crystal & space group & system & theory & result & experiment \\
\hline
ScAlN2 & P4/mmm & +3.6% biaxial strain in the (001) plane, other dimensions held & HSE06 & calculated min. direct gap 1.925 eV & - \\
PtSSe & No. 12 & +1.2% biaxial strain parallel to (100) & rVV10 & calculated min. direct gap 0.676 eV & - \\
In$_4$GaN$_5$ & No. 166 & - & CAM-B3LYP & calculated min. direct gap 4.238 eV & Ga0.2In0.8N (alloy, P63mc): band gap 0.98 eV (film, 10 K, photoluminescence) \\
SrCaCdAsSb & No. 36 & -2% [100] uniaxial strain & HSE06 & calculated min. direct gap 1.114 eV; strain energy per atom 2.951 meV atom⁻¹; uniaxial stress σ (positive in tension) -1.595 GPa & - \\
Na$_3$WO$_3$F$_3$ & No. 146 & -1.2% [0001] uniaxial strain & DD-PBE0 & calculated min. direct gap 8.716 eV & - \\
LaBrI$_2$ & No. 63 & - & r2SCAN+D4 & calculated min. direct gap 2.849 eV & - \\
RbAu$_3$Si & No. 160 & +1% biaxial strain parallel to (11-20) & HISS & calculated min. direct gap 0.265 eV; strain energy per atom 1.363 meV atom⁻¹; avg. in-plane stress (+ = tension) 0.931 GPa & - \\
Cd$_2$Pb$_2$STe$_3$ & No. 156 & fixed Cd$_2$Hg$_2$STe$_3$ cell & vdW-DF3-opt1 & calculated min. direct gap 1.089 eV & - \\
KBe$_2$BO$_3$F$_2$ & No. 155 & -0.75% biaxial strain parallel to (10-10) & HSE06 & calculated min. direct gap 8.188 eV & unstrained KBe2BO3F2 (R32): optical gap 8.45 eV (UV absorption edge) \\
PbS$_2$ & No. 58 & - & HSE06 & calculated min. direct gap 1.676 eV & - \\
ScCdAlO$_4$ & No. 160 & fixed ScZnAlO$_4$ cell & rVV10 & calculated min. direct gap 2.609 eV & - \\
YSc$_2$InN$_4$ & No. 139 & -1% [110] uniaxial strain & evGW0@r2SCAN & calculated min. direct gap 1.732 eV & - \\
ZrO2 & R-3m & - & TASK & calculated min. direct gap 5.356 eV & ZrO2 (monoclinic, P21/c): smallest direct gap 5.3 eV (electron energy loss spectroscopy) \\
BSF & No. 160 & fixed BSeF cell & r2SCAN+D3(BJ) & calculated min. direct gap 4.325 eV & - \\
Cs$_2$Li$_3$I$_5$ & No. 12 & at a pressure of 4 GPa & PBEsol & calculated min. direct gap 3.830 eV & - \\
BaNbSbO$_6$ & No. 8 & - & HSE06 & calculated min. direct gap 4.713 eV & - \\
Sr2BeN2 & I4/mmm & on the lattice of Ca2BeN2 & PBE0-1/3 & calculated min. direct gap 3.377 eV & - \\
InGa3P3Sb & P3m1 & - & HSE06 & calculated min. direct gap 0.362 eV; reciprocal of the direction-averaged inverse hole effective mass 0.193 mₑ & - \\
AlBN$_2$ & No. 115 & shear strain of +0.75% between the [100] and [001] directions & PBEsol & calculated min. direct gap 2.937 eV & - \\
rhombohedral Bi$_2$Se$_3$ & - & -1.5% [0001] uniaxial strain & LDA (VWN) & calculated min. direct gap 0.146 eV & unstrained Bi2Se3 (tetradymite, R-3m): band gap 0.27 eV (298 K) \\
BeCd$_2$O$_3$ & No. 44 & -2.4% biaxial strain parallel to (001) & HSE06 & calculated min. direct gap 1.942 eV; strain energy per atom 5.588 meV atom⁻¹; avg. in-plane stress (+ = tension) -3.114 GPa & - \\
YBi$_3$O$_4$Se$_2$ & No. 38 & - & mTASK & calculated min. direct gap 2.934 eV & - \\
In$_2$Al$_2$GaP$_4$As & No. 44 & - & LDA & calculated min. direct gap 1.149 eV & - \\
chalcopyrite CuBS$_2$ & - & +3% [001] uniaxial strain & PBEsol & calculated min. direct gap 1.869 eV & CuBS2 (I-42d): optical gap 3.61 eV (at an unstated temperature, by diffuse reflectance, on a powder) \\